Relaxed structures from a DFT study of In2O3 (Ia-3) with F on 1.04% of the O sites (4.8×10²⁰ cm⁻³); periodic array of neutral dopants, at the undoped r2SCAN lattice

They can include metastable forms, forms that only their symmetry keeps from distorting, and reference structures, such as a clean host or a free molecule. Many lattices were held, and may come from another functional.

A doped cell (1 F, 64 In and 95 O atoms), relaxed in r2SCAN on the undoped crystal's lattice:
160
Lattice="0 10.1568 10.1568 10.1568 0 10.1568 10.1568 10.1568 0" pbc="T T T"
In 5.079 5.082 0.002
O 8.739 8.814 0.963
O 6.051 6.499 1.344
O 3.736 4.107 1.42
In 7.278 5.072 2.544
In 7.963 10.151 2.538
In 5.083 7.61 2.881
In 10.154 12.698 2.882
O 4.103 1.427 3.731
O 6.054 3.646 3.739
O 3.741 6.048 3.657
O 9.189 8.732 3.736
O 6.42 9.18 3.653
O 11.492 11.13 3.654
O 1.42 3.745 4.109
O 6.506 6.414 4.112
O 8.723 11.498 4.106
In 5.071 0.003 5.076
In 7.622 2.869 5.082
In 5.082 5.074 5.078
In 10.159 5.078 5.086
In 2.544 7.279 5.081
In 7.62 7.956 5.076
In 5.08 10.14 5.08
In 10.155 10.159 5.079
In 12.693 12.357 5.078
O 6.502 1.339 6.044
O 3.655 3.742 6.048
O 8.734 6.41 6.05
O 11.577 8.815 6.05
O 6.469 11.498 6.049
O 9.215 3.624 6.44
O 4.11 6.504 6.42
O 6.042 8.733 6.421
O 11.124 11.583 6.419
O 9.186 13.817 6.417
O 6.433 4.105 6.5
O 11.497 6.045 6.506
O 1.342 6.081 6.503
O 8.809 9.185 6.501
O 13.894 11.13 6.501
In 5.078 2.541 7.275
In 10.157 7.621 7.278
In 2.88 5.081 7.617
In 7.956 5.088 7.617
In 7.273 10.156 7.619
In 12.353 10.159 7.616
In 17.432 10.161 7.61
In 7.96 15.235 7.621
In 5.095 7.6 7.963
In 15.238 7.62 7.963
In 10.156 12.699 7.958
In 10.107 2.599 8.051
O 8.826 0.978 8.722
O 11.491 4.121 8.743
O 6.421 6.043 8.737
O 3.772 9.167 8.746
O 13.896 9.189 8.731
O 8.809 11.131 8.733
O 11.497 14.271 8.732
O 9.189 6.503 8.816
O 0.988 8.725 8.817
O 11.128 8.734 8.821
O 6.036 11.578 8.814
O 16.211 11.581 8.813
O 14.266 13.81 8.816
O 9.187 16.664 8.821
O 8.703 3.764 9.222
O 3.656 6.415 9.189
O 13.811 6.422 9.191
O 6.51 8.814 9.188
O 16.669 8.819 9.183
O 11.577 11.5 9.187
O 8.733 13.896 9.188
In 12.699 2.881 10.148
In 0.003 10.15 10.148
In 10.157 5.096 10.174
In 7.617 7.274 10.159
In 2.552 7.944 10.177
In 12.698 7.965 10.155
In 5.091 10.152 10.169
In 10.154 10.16 10.153
In 15.237 10.153 10.152
In 17.763 12.347 10.167
In 7.615 12.358 10.154
In 12.695 13.038 10.154
In 10.154 15.233 10.159
In 15.233 15.233 10.159
In 7.616 17.429 10.161
O 11.59 6.421 11.132
O 8.735 8.817 11.119
O 3.638 11.492 11.109
O 13.812 11.495 11.125
O 6.5 13.894 11.126
O 16.659 13.895 11.128
O 11.578 16.575 11.13
O 11.129 3.646 11.489
O 6.045 6.502 11.499
O 4.11 8.735 11.504
O 14.268 8.728 11.497
O 9.185 11.578 11.506
O 19.355 11.578 11.484
O 11.126 13.807 11.505
O 8.814 6.05 11.584
O 11.493 9.197 11.593
O 6.414 11.133 11.58
O 16.581 11.119 11.577
O 13.891 14.263 11.582
O 8.817 16.199 11.587
O 11.5 19.349 11.57
In 10.16 7.607 12.338
In 15.249 12.7 12.334
In 5.072 12.7 12.352
In 10.155 17.773 12.355
In 12.359 5.076 12.701
In 7.945 10.149 12.679
In 13.048 10.145 12.686
In 2.877 10.16 12.698
In 12.353 15.24 12.692
In 17.429 15.236 12.697
In 10.155 12.693 13.041
In 15.231 17.773 13.041
O 6.415 9.191 13.812
O 8.819 14.252 13.83
O 18.97 14.268 13.81
O 13.891 16.202 13.815
O 11.131 6.516 13.9
O 9.155 8.688 13.867
O 11.525 11.126 13.87
O 14.307 11.56 13.866
O 16.197 13.811 13.896
O 11.124 16.651 13.896
O 13.807 8.816 14.27
O 8.756 11.474 14.274
O 11.584 13.885 14.27
O 16.657 16.576 14.264
O 13.806 18.973 14.266
In 10.143 10.067 15.144
In 12.8 12.399 15.134
In 10.153 5.087 15.234
In 7.597 7.953 15.24
In 17.768 13.038 15.235
In 15.245 15.248 15.239
In 12.694 17.433 15.236
O 11.583 8.881 16.212
O 13.819 13.903 16.203
O 18.887 16.586 16.21
F 11.058 11.652 16.528
O 8.834 9.207 16.642
O 13.806 11.152 16.627
O 14.267 16.664 16.578
O 16.208 18.893 16.578
O 16.576 14.265 16.662
In 10.147 7.622 17.44
In 15.232 12.703 17.437
In 12.411 10.094 17.808
In 13.039 15.249 17.779
O 16.575 16.205 18.891
O 14.257 13.817 18.967
O 11.582 11.505 19.234
